When CuAu-ordered copper indium diselenide is calculated with AK13, the theoretical smallest direct gap is 0.476 eV. Measurements on CuInSe2 (chalcopyrite, I-42d) find a band gap of 1.04 eV.
We ran evGW0@r2SCAN on tetragonal silver gallium diselenide (P4̄m2) (+1.6% [110] uniaxial strain) and found that its theoretical smallest direct gap is 0.841 eV. Experiment gives unstrained AgGaSe2 (chalcopyrite, I-42d) a band gap of 1.83 eV (300 K).
We ran optB88-vdW on orthorhombic strontium pyrotantalate (Cmcm) (+1.12% [100]/[001] shear strain) and found that its theoretical smallest direct gap is 2.961 eV. Measurements on unstrained Sr2Ta2O7 (Cmcm) find a band gap of 4.6 eV.
We ran DD-PBE0 on trigonal Cl₆MgRbSb (P312) and found that its theoretical smallest direct gap is 5.752 eV.
When trigonal GaInTe₂ (P3m1) is calculated with HSE12s, the theoretical smallest direct gap is 0.961 eV.
When trigonal bismuth oxysulfide (P3̄m1) (-1% (0001) biaxial strain) is calculated with DD-r2SCANH, the theoretical smallest direct gap is 2.890 eV.
We ran LDA on tetragonal BaHLiO (P4/nmm) and found that its theoretical smallest direct gap is 2.089 eV.
When monoclinic Hf₃O₈Sr₂ (C2/m) (3 GPa) is calculated with HSE06, the theoretical smallest direct gap is 6.201 eV.
We ran HSE06 on orthorhombic calcium peroxide (Immm) (5 GPa) and found that its theoretical smallest direct gap is 4.659 eV.
We ran LDA on orthorhombic Al₄GaN₅ (Immm) (9 GPa) and found that its theoretical smallest direct gap is 3.513 eV.
We ran AM05 on trigonal Be₂Cd₂STe₃ (P3m1) and found that its theoretical smallest direct gap is 0.482 eV.
We ran HSE06 on monoclinic Au₂CdS₃SiTe (Cm) and found that its theoretical smallest direct gap is 1.356 eV.